Computed values

crystal & space group & case & experiment & method & remark & result \\
\hline
In2GaP3 & Pmn21 & - & - & HSE12 & - & calculated widest gap in the density of states around EF 1.933 eV; calculated energy of the lowest unoccupied state relative to the highest occupied state 1.933 eV \\
tetragonal Pb₂SSe & P4mm & gold incorporated on the lead sublattice (next to 4 S and 2 Se), x_Au = 12.5% & undoped PbS0.5Se0.5 (alloy, Fm-3m): band gap 0.33 eV (300 K) & rVV10 & - & calculated widest gap in the density of states around EF 0.218 eV; calculated energy of the lowest unoccupied state relative to the highest occupied state 0.000 eV \\
tetragonal spinel GeCu₂O₄ & - & silicon incorporated on the germanium sublattice, site fraction 1/4 & - & DFT-HSE06 & - & calculated widest gap in the density of states around EF 3.207 eV; calculated energy of the lowest unoccupied state relative to the highest occupied state 3.207 eV; net spin magnetic moment per cell 0.000 Bohr magnetons; largest local magnetic moment (spin contribution) 0.762 Bohr magnetons \\
K2NiF4-type dicalcium silicate & - & tungsten incorporated on the calcium sublattice, site fraction 1/10 & - & DFT-HSE06 & - & calculated widest gap in the density of states around EF 2.759 eV; calculated energy of the lowest unoccupied state relative to the highest occupied state 1.285 eV; net spin magnetic moment per cell 2 Bohr magnetons; largest local magnetic moment (spin contribution) 1.500 Bohr magnetons \\
triclinic CdHg₂SeO₆ & P1̄ & - & - & HSE12s & - & calculated widest gap in the density of states around EF 3.131 eV; calculated energy of the lowest unoccupied state relative to the highest occupied state 3.131 eV \\
orthorhombic Ti₂Si₃C₅ & Imm2 & nitrogen incorporated on the carbon sublattice (next to 4 Si), site fraction 1/25 & - & DFT (LDA) & - & calculated widest gap in the density of states around EF 0.978 eV; calculated energy of the lowest unoccupied state relative to the highest occupied state 0.000 eV \\
orthorhombic NiB₄O₇ & Cmcm & silicon incorporated on the boron sublattice (site 2 of 2), site fraction 1/16 & - & DFT-r2SCAN & doubtful & calculated widest gap in the density of states around EF 1.957 eV \\
aluminum nitride & - & antimony incorporated on the aluminum sublattice, site fraction 1/36 & undoped AlN (hexagonal, P63mc): band gap 6.0 eV & DFT-r2SCAN & - & calculated widest gap in the density of states around EF 2.521 eV; calculated energy of the lowest unoccupied state relative to the highest occupied state 2.521 eV \\
monoclinic Na₂CoSnO₄ & P2/m & - & - & DFT-HSE06 & - & calculated widest gap in the density of states around EF 2.908 eV; calculated energy of the lowest unoccupied state relative to the highest occupied state 2.908 eV; largest local magnetic moment (spin contribution) 2.709 Bohr magnetons \\
karrooite (magnesium dititanate) & Cmcm & germanium incorporated on the magnesium sublattice, site fraction 1/6 & undoped MgTi2O5 (Cmcm): band gap 3.6 eV (298 K) & r2SCAN+D3(BJ)-ATM & - & calculated widest gap in the density of states around EF 2.482 eV; calculated energy of the lowest unoccupied state relative to the highest occupied state 0.756 eV \\
cubic Ba₂TiSnO₆ & Fm3̄m & - & - & evGW0@PBEsol & - & calculated widest gap in the density of states around EF 5.047 eV; calculated energy of the lowest unoccupied state relative to the highest occupied state 5.047 eV \\
SrCaSn2O6 & Pmn21 & N substituting for O (site 4 of 4), 1 in 24 & - & DFT-r2SCAN & - & calculated widest gap in the density of states around EF 1.343 eV; calculated energy of the lowest unoccupied state relative to the highest occupied state 1.343 eV \\
monoclinic In₇AlAs₅Sb₃ & Pm & - & - & DFT-HSE06 & - & calculated widest gap in the density of states around EF 0.298 eV; calculated energy of the lowest unoccupied state relative to the highest occupied state 0.298 eV \\
hexagonal Ti₄InN₃ & P6₃/mmc & phosphorus incorporated on the nitrogen sublattice (site 2 of 2), x_P = 4.17% & - & LC-ωPBE & doubtful & calculated widest gap in the density of states around EF 3.008 eV; calculated energy of the lowest unoccupied state relative to the highest occupied state 3.008 eV \\
cubic SrTiO3 & Pm-3m & neutral Ti-on-Sr antisite, 40-atom cell & undoped SrTiO3 (perovskite, Pm-3m): band gap 3.3 eV & GW (G₀W₀@HSE06) & doubtful: the cell's symmetry or starting geometry may have kept it from a lower structure & calculated widest gap in the density of states around EF 1.582 eV; calculated energy of the lowest unoccupied state relative to the highest occupied state 1.582 eV \\
GeSiO4 & P-421m & neutral Ge-on-Si antisite, 24-atom cell & - & LAK & - & calculated widest gap in the density of states around EF 4.189 eV; calculated energy of the lowest unoccupied state relative to the highest occupied state 4.189 eV \\